First-principles data

r2SCAN+D3(BJ) gives zinc-blende boron nitride an atomic volume of 6 Å³ per atom. Experiment gives BN (F-43m) a volume of 5.91 Å³/atom (diffraction).

DFT (PBEsol) gives WMo in Cmmm an atomic volume of 16 Å³ per atom.

GFN1-xTB (tight binding) predicts that HfGeSi4N8 in #6 (+0.75% axial strain in the [010] direction) has an atomic volume of 12 Å³ per atom.

DFT-LDA gives MgAg in #166 ((0001)-plane biaxial strain: -4.5%) an atomic volume of 16 Å³ per atom. In the lab, unstrained MgAg (Pm-3m) shows a volume of 17.64 Å³/atom (diffraction).

SevenNet-0 (machine-learned potential) predicts that CuCrTe2 in #115 (+1% axial strain in the [100] direction) has an atomic volume of 28 Å³ per atom.

PET-OMat-S (machine-learned potential) predicts that ordered In0.5Ga1.5O3 in #8 (+0.8% axial strain in the [001] direction) has an atomic volume of 12 Å³ per atom.

DFT (PBEsol) gives europous oxide in #160 (remark: not the ground state) an atomic volume of 20 Å³ per atom. In the lab, EuO (Fm-3m) shows a volume of 17.01 Å³/atom (diffraction).

DFT (PBE) gives La3ScO6 in P3m1 an atomic volume of 15 Å³ per atom.